DFT results

compound & space group & case & functional & volume [Å³/atom] & measured \\
\hline
trigonal W$_{5}$MoN$_{6}$ & P3m1, #156 & - & HISS+SOC & 11.4 & - \\
rhombohedral Cd$_{2}$Zn$_{3}$S$_{2}$Te$_{3}$ & R3m, #160 & ε$_{biax}$ = -2% in the (0001) plane & HSE & 26.8 & - \\
orthorhombic Ni$_{2}$CuIn & Pmmn, #59 & - & r²SCAN & 13.0 & - \\
Hf2CoNiSi2Ge2 & Pm & Pm order with 50% unlike pairs & r²SCAN & 14.5 & - \\
orthorhombic Ca$_{2}$In & Pnma, #62 & ε$_{biax}$ = +2% in the (001) plane & PET-MAD-S 1.6 (machine-learned potential) & 32.9 & unstrained Ca2In (Pnma): volume 32.53 Å³/atom (diffraction) \\
Sr4SSe3 & Cmmm & - & GGA-PBEsol & 29.1 & - \\
orthorhombic CsAlTe$_{2}$ & Immm, #71 & P = 8 GPa & r²SCAN & 31.2 & - \\
tetragonal SrAl$_{2}$ZrO$_{6}$ & P4/mmm, #123 & - & SevenNet-0 (machine-learned potential) & 10.4 & - \\
orthorhombic MgZn$_{2}$HgSe$_{4}$ & Aem2, #39 & - & HSE & 25.4 & - \\
tetragonal Sr$_{2}$Pt$_{3}$AuGa$_{4}$ & P-4m2, #115 & ε$_{biax}$ = +1% in the (001) plane & r²SCAN & 20.3 & - \\
tetragonal PtPd$_{5}$As & P4/mmm, #123 & - & r²SCAN & 15.7 & - \\
monoclinic C$_{18}$H$_{14}$N$_{2}$S$_{4}$ & P2$_{1}$/c, #14 & ε$_{biax}$ = +0.5% in the (100) plane & rVV10 & 11.0 & unstrained C18H14N2S4 (P21/c): volume 11.28 Å³/atom (295 K, diffraction) \\
tetragonal CoVAl & I4mm, #107 & - & GGA-PBEsol & 12.1 & - \\
M'-type LuTaO$_{4}$ & - & ε$_{biax}$ = +2% in the (100) plane & GGA-PBEsol & 12.1 & unstrained LuTaO4 (P2/c): volume 11.92 Å³/atom (diffraction) \\
monoclinic Mg$_{2}$PbZnTe$_{4}$ & Pm, #6 & +1% axial strain in the [100] direction & r²SCAN & 34.3 & - \\
tetragonal MgCuSTe & P4/mmm, #123 & P = 4.5 GPa & r²SCAN & 18.8 & - \\
orthorhombic Cd$_{2}$GeSe$_{4}$ & Fmm2, #42 & - & r²SCAN & 28.8 & - \\
LCO & P6$_{3}$/mmc, hexagonal & - & mBEEF & 8.1 & LiCoO2 (R-3m): volume 8.06 Å³/atom (diffraction) \\
cubic CsGaCl$_{3}$ & Pm-3m, #221 & - & optB86b-vdW & 27.1 & - \\
orthorhombic Cd$_{2}$SiO$_{4}$ & Pbam, #55 & - & SevenNet-l3i5 (machine-learned potential) & 11.3 & - \\
monoclinic ScHfAu$_{4}$ & C2/m, #12 & - & GGA-PBEsol & 18.0 & - \\
V2W2Mo3 & C2/m & -1.5% biaxial strain in the (001) plane & PET-OMAD-S (machine-learned potential) & 14.5 & - \\
B1 CaO & - & - & MS2 & 13.9 & volume 13.97 Å³/atom (293 K, diffraction) \\
Sn2MoS2Se4 & P3m1 & - & vdW-DF2 & 26.4 & - \\